Simulation summary

We ran DFT (PBEsol) on Cu$_3$KO$_2$ (R-3m) and found that its stiffness matrix element C13 is 41.76 GPa, its stiffness matrix element C33 is 57.42 GPa, its stiffness matrix element C44 is 4.65 GPa, its Poisson's ratio (Hill) is 0.447, its aggregate compressional wave velocity V$_P$ is 3.934 km s⁻¹ and its aggregate shear-wave velocity V$_S$ is 1.218 km s⁻¹.

When TaHfGe$_2$ (P4/mmm) is calculated with DFT-LDA, the stiffness matrix element C13 is 40.27 GPa, the stiffness matrix element C33 is 384.4 GPa, the stiffness matrix element C44 is 32.14 GPa, the Poisson's ratio (Hill) is 0.311, the aggregate compressional wave velocity V$_P$ is 4.569 km s⁻¹ and the aggregate shear-wave velocity V$_S$ is 2.394 km s⁻¹.

When ordered Sn$_{0.5}$Ge$_{0.5}$S (R3m) is calculated with DFT (PBE), the stiffness matrix element C13 is 24.89 GPa, the stiffness matrix element C33 is 34.74 GPa, the stiffness matrix element C44 is 25.83 GPa, the Poisson's ratio (Hill) is 0.259, the aggregate compressional wave velocity V$_P$ is 3.737 km s⁻¹ and the aggregate shear-wave velocity V$_S$ is 2.131 km s⁻¹.

We ran PBE+D3(BJ) on In3GaSe3S (P3m1) and found that its stiffness matrix element C13 is 12.30 GPa, its stiffness matrix element C33 is 39.49 GPa and its stiffness matrix element C44 is 9.24 GPa.

We ran DFT (r2SCAN) on hexagonal close-packed aluminum and found that its stiffness matrix element C13 is 56.23 GPa, its stiffness matrix element C33 is 141.6 GPa, its stiffness matrix element C44 is 20.41 GPa, its Poisson's ratio (Hill) is 0.342, its aggregate compressional wave velocity V$_P$ is 6.854 km s⁻¹ and its aggregate shear-wave velocity V$_S$ is 3.356 km s⁻¹. Experiment gives Al (Fm-3m) a Poisson's ratio of 0.345 (isotropic), a longitudinal speed of sound of 6.42 km/s (polycrystal, 295 K) and a transverse speed of sound of 3.13 km/s.

We ran DFT (PBE) on Cd5ZnS5Se (P3m1) and found that its stiffness matrix element C13 is 36.79 GPa, its stiffness matrix element C33 is 92.86 GPa, its stiffness matrix element C44 is 15.73 GPa, its Poisson's ratio (Hill) is 0.348, its aggregate compressional wave velocity V$_P$ is 4.049 km s⁻¹ and its aggregate shear-wave velocity V$_S$ is 1.954 km s⁻¹.

When ordered GaTe$_{0.25}$Se$_{0.25}$S$_{0.5}$ (P3m1) is calculated with PBE+D3(BJ), the stiffness matrix element C13 is 12.31 GPa, the stiffness matrix element C33 is 36.27 GPa and the stiffness matrix element C44 is 12.16 GPa.

When ordered Zr$_{0.5}$Ti$_{0.5}$N (P4/mmm) is calculated with DFT (r2SCAN), the stiffness matrix element C13 is 125.8 GPa, the stiffness matrix element C33 is 573.6 GPa, the stiffness matrix element C44 is 143.3 GPa, the Poisson's ratio (Hill) is 0.240, the aggregate compressional wave velocity V$_P$ is 8.867 km s⁻¹ and the aggregate shear-wave velocity V$_S$ is 5.187 km s⁻¹.

When 1T-titanium diselenide is calculated with DFT-LDA, the stiffness matrix element C13 is 23.79 GPa, the stiffness matrix element C33 is 70.36 GPa and the stiffness matrix element C44 is 22.99 GPa. When it is measured, the C33 is 39 GPa (trigonal, single crystal, inelastic neutron scattering) and the C44 is 14.3 GPa (trigonal, single crystal, inelastic neutron scattering).

When Ga2AlAs2P (I-4m2) is calculated with DFT (PBE), the stiffness matrix element C13 is 47.38 GPa, the stiffness matrix element C33 is 109.0 GPa, the stiffness matrix element C44 is 54.47 GPa, the Poisson's ratio (Hill) is 0.236, the empirical Vickers hardness estimate is 6.558 GPa and the aggregate compressional wave velocity V$_P$ is 5.447 km s⁻¹.

We ran DFT (PBE) on Sc3In2N5 (I4/mmm) and found that its stiffness matrix element C13 is 118.6 GPa, its stiffness matrix element C33 is 287.3 GPa, its stiffness matrix element C44 is 131.0 GPa, its Poisson's ratio (Hill) is 0.233, its aggregate compressional wave velocity V$_P$ is 7.537 km s⁻¹ and its aggregate shear-wave velocity V$_S$ is 4.448 km s⁻¹.

We ran DFT (PBE) on 2H-silver and found that its stiffness matrix element C13 is 59.07 GPa, its stiffness matrix element C33 is 145.7 GPa and its stiffness matrix element C44 is 21.82 GPa.

When ordered AlTe$_{0.5}$Se$_{0.25}$S$_{0.25}$ (P3m1) is calculated with PBE+D3(BJ), the stiffness matrix element C13 is 10.65 GPa, the stiffness matrix element C33 is 35.87 GPa, the stiffness matrix element C44 is 9.41 GPa and the Poisson's ratio (Hill) is 0.248.

We ran DFT (r2SCAN) on AgNaTe (P4/nmm) and found that its stiffness matrix element C13 is 23.25 GPa, its stiffness matrix element C33 is 49.13 GPa, its stiffness matrix element C44 is 12.94 GPa, its Poisson's ratio (Hill) is 0.315, its aggregate compressional wave velocity V$_P$ is 2.990 km s⁻¹ and its aggregate shear-wave velocity V$_S$ is 1.554 km s⁻¹.

When AlB2-type niobium diboride is calculated with DFT (PBEsol), the stiffness matrix element C13 is 193.9 GPa, the stiffness matrix element C33 is 469.8 GPa, the stiffness matrix element C44 is 235.3 GPa, the Poisson's ratio (Hill) is 0.210, the aggregate compressional wave velocity V$_P$ is 9.223 km s⁻¹ and the aggregate shear-wave velocity V$_S$ is 5.585 km s⁻¹.

When Y2ScInN4 (I-4m2) is calculated with DFT (PBEsol), the stiffness matrix element C13 is 111.9 GPa, the stiffness matrix element C33 is 324.0 GPa, the stiffness matrix element C44 is 103.0 GPa, the Poisson's ratio (Hill) is 0.247, the aggregate compressional wave velocity V$_P$ is 7.209 km s⁻¹ and the aggregate shear-wave velocity V$_S$ is 4.180 km s⁻¹.